Computed values

* zhangpeishanite (BaFCl), +1% [110] uniaxial strain: PBE volume 24.2 Å³/atom; vs experiment: unstrained BaFCl (P4/nmm): volume 23.25 Å³/atom (diffraction)
* rhombohedral Ru₃Co₃Ni (R3m), +3% [0001] uniaxial strain: MACE-MPA-0 (machine-learned potential) volume 12.8 Å³/atom
* WS2 (P63/mmc), -2.4% biaxial strain in the (0001) plane: PBE+D3(BJ) volume 16.7 Å³/atom; vs experiment: unstrained WS2 (P63/mmc): volume 17.68 Å³/atom (diffraction)
* orthorhombic WMoSe₄ (Pmmn): r2SCAN+D3(BJ)-ATM volume 20.8 Å³/atom